r2SCAN predicts that Cd5Zn2Se7 (space group R3m) has a volume of 27 Å³/atom.
r2SCAN gives Al3Ga4P3Sb4 (space group R3m, No. 160) (-0.8% biaxial strain in the (0001) plane) a volume of 25 Å³/atom.
rev-vdW-DF2 gives Pt4TaS6Se4 (space group P3m1, No. 156) a volume of 20 Å³/atom.
Measurements on NaUO4 (R-3m) find a volume of 13.28 Å³/atom (diffraction). PBEsol gives NaUO4 (space group R-3m) a volume of 13 Å³/atom.
SOGGA predicts that La2YScO6 (space group P-6m2) has a volume of 19 Å³/atom.
PBEsol gives Al2Zr5C3 (space group R-3m, No. 166) a volume of 16 Å³/atom.
PBEsol gives Rb2O8IBr (space group I-4m2) a volume of 19 Å³/atom.
PBEsol gives NaKRbSb (space group P63mc, No. 186) a volume of 39 Å³/atom.
r2SCAN+rVV10 gives Ni3AgSn2Sb (space group Cm) (+1.5% biaxial strain in the (100) plane) a volume of 17 Å³/atom.
Measurements on InSc3N (Pm-3m) find a volume of 17.60 Å³/atom (diffraction). WC gives antiperovskite InSc3N a volume of 17 Å³/atom.
PET-MAD-S 1.6 (machine-learned potential) gives TiZr3Sb2As2 (space group P-6m2, No. 187) (P3m1 order with 15% unlike pairs) a volume of 22 Å³/atom.
r2SCAN gives Cu6NiGe (space group P-6m2, No. 187) a volume of 12 Å³/atom.
PET-OMat-S (machine-learned potential) gives CrZr4N5 (space group R-3m, No. 166) a volume of 11 Å³/atom.
SevenNet-0 (machine-learned potential) gives NpS (space group Fm-3m) (+0.8% biaxial strain in the (001) plane) a volume of 21 Å³/atom.
Experimentally, unstrained SeO2 (P42/mbc) has a volume of 14.75 Å³/atom (286 K, diffraction). LDA predicts that SeO2 (space group Pmc21, No. 26) (-1% biaxial strain in the (010) plane) has a volume of 13 Å³/atom.
r2SCAN predicts that Hg7Se6Te (space group R3m, No. 160) has a volume of 31 Å³/atom.
In experiments on C24H16S2 (P21/c) at ambient pressure, the volume is 10.14 Å³/atom (293 K, diffraction). PET-MAD-S 1.6+D3(BJ) (machine-learned potential) gives C24H16S2 (space group P21/c) (at 2 GPa) a volume of 9 Å³/atom.
HSE06 predicts that PbAg2GeO4 (space group I222) (at 4 GPa) has a volume of 14 Å³/atom.
vdW-DF2 gives Hg2SiS4 (space group I-42m) a volume of 26 Å³/atom.
When Nb (Im-3m) is measured, the volume is 18.56 Å³/atom (diffraction). TM predicts that body-centered cubic Nb has a volume of 18 Å³/atom.
Measurements on Pd3LaB (Pm-3m) find a volume of 15.13 Å³/atom (diffraction). HSE06 predicts that Pd3LaB (space group Pm-3m, No. 221) has a volume of 17 Å³/atom.
HISS predicts that Ti8N (space group P42/mnm, No. 136) has a volume of 16 Å³/atom.
SCAN gives ThSF2 (space group Pmmn, No. 59) a volume of 16 Å³/atom.
SevenNet-0 (machine-learned potential) predicts that Au9CuAg2 (space group C2/m, No. 12) (+0.75% biaxial strain in the (100) plane) has a volume of 18 Å³/atom.
r2SCAN gives Cu7Rh2 (space group P-31m, No. 162) a volume of 12 Å³/atom.
HSE06 gives NiPdGe (space group P4/nmm, No. 129) a volume of 13 Å³/atom.
In experiments on C10H10O4S2 (P-1), the volume is 10.29 Å³/atom (296 K, diffraction). HSE06+D3 gives C10H10O4S2 (space group P-1, No. 2) a volume of 10 Å³/atom.
BEEF-vdW predicts that AlTa5 (space group C2/m, No. 12) (at 3 GPa) has a volume of 18 Å³/atom.
MACE-MPA-0 (machine-learned potential) gives NiCoP (space group P4/nmm, No. 129) a volume of 11 Å³/atom.
In experiments on C8H8ClNO6 (P-1), the volume is 10.37 Å³/atom (223 K, diffraction). HSE06+D3 gives C8H8ClNO6 (space group P-1, No. 2) a volume of 10 Å³/atom.
PBEsol gives Cs4Au2SbP (space group Amm2) a volume of 37 Å³/atom.
When Fe3PO7 (R3m) is measured, the volume is 11.54 Å³/atom (diffraction). PBEsol predicts that grattarolaite (Fe3PO7) (space group R3m) (remark: not the ground state) has a volume of 12 Å³/atom.